Computed values

Compound, Symmetry, Theory, Result, experiment
melilite-type Ge2MnOS6Sr2, -, r2SCANh, band gap by r2SCANh 3.30 eV; excess of the least direct gap over the band gap by r2SCANh 0.00 eV, band gap = 3.51 eV (optical)
LiMgVO4, Cmcm, r2SCANh, band gap by r2SCANh 4.68 eV, "band gap = 3.43 eV (powder, UV-Vis diffuse reflectance)"
marokite (CaMn2O4), -, r2SCANh, band gap by r2SCANh 3.13 eV; excess of the least direct gap over the band gap by r2SCANh 0.00 eV, -